Experimentally, unstrained C (diamond, Fd-3m) has a smallest direct gap of 7.5 eV (approximate). GW (G0W0 from PBE) gives C (Fd-3m) (+1.5% uniaxial strain along [001]) a computed E_g (direct) of 7.202 eV.
r2SCAN predicts that Sn2CSi5 (Cmm2) (uniaxial [010] strain of -2.25%) has an average volume per atom of 20.1 Å3/atom.
Experimentally, Si0.75Ge0.25 (diamond-type random alloy, Fd-3m) has a highest zone-centre phonon of 502 cm⁻¹ (film, 300 K, Raman scattering). GFN1-xTB (tight binding) gives GeSi3 (R-3m) (remark: without LO-TO splitting) a highest optical phonon frequency at Γ of 505 cm^-1.
LDA predicts that PdNi (Pmmn) (non-spin-polarized) has a total energy relative to the FM-initialised calculation of 50.54 meV per Ni atom.
PBE0@PBE predicts that BiSeCl (Pnma) (constrained to the BiSCl lattice) has a computed E_g (direct) of 2.564 eV.
PBE gives NdFe4Sb12 (Im-3) an average volume per atom of 22.8 Å3/atom.
LDA predicts that SrIn2SbP (P6_3mc) (uniaxial [0001] strain of +1.5%) (remark: doubtful: the gap is so narrow that the bands may be crossed or inverted) has a computed E_g (direct) of 0.285 eV.
PBE predicts that Cd2ZnS3 (Imm2) (pressure: 6 GPa) has a computed energy gap of 1.45 eV.